HSEsol run on orthorhombic Cl4Cr4OTe3 [Pmm2] finished: maximum local spin moment = 3.600 μB
PBEsol run on Na2LaNdO4 [I-4m2] finished: maximum local spin moment = 2.830 μB
PBE run on rhombohedral Mn2Mo4Ru7 [R-3m] finished: maximum local spin moment = 3.610 μB
PBEsol run on monoclinic AgCrO2 (silver chromite) [C2/m], under biaxial strain of -1% in the (100) plane finished: maximum local spin moment = 2.642 μB, strain-induced change in total energy = 1.941 meV atom⁻¹, direction-averaged in-plane stress σip (positive for tension) = -2.599 GPa
PBE run on cubic Co3Te4 [Fd-3m] finished: maximum local spin moment = 0.000 μB
PBE run on grattarolaite (Fe3O7P) [R3m] (remark: not the ground state) finished: maximum local spin moment = 3.996 μB; vs experimental value: ordered moment 4.14 μB (rhombohedral, for Fe, neutron powder diffraction)
r2SCAN run on tetragonal O4TaV [I41md] finished: maximum local spin moment = 1.860 μB
r2SCAN run on rhombohedral LaO6RuSc2 [R3], [0001], [1-100] shear strain component = +2.25% finished: maximum local spin moment = 0.630 μB
r2SCAN run on tetragonal CsO10Sr2V3 [P4/mmm] finished: maximum local spin moment = 0.000 μB
rSCAN run on AgInV2O6 [P4/mmm] (remark: doubtful) finished: maximum local spin moment = 0.753 μB
LDA run on K2NiF4 [I4/mmm] finished: maximum local spin moment = 1.453 μB; vs experimental value: ordered moment 2 μB (K2NiF4 type, for Ni)
PBEsol run on ilmenite-type manganese metastannate [R-3] finished: maximum local spin moment = 4.397 μB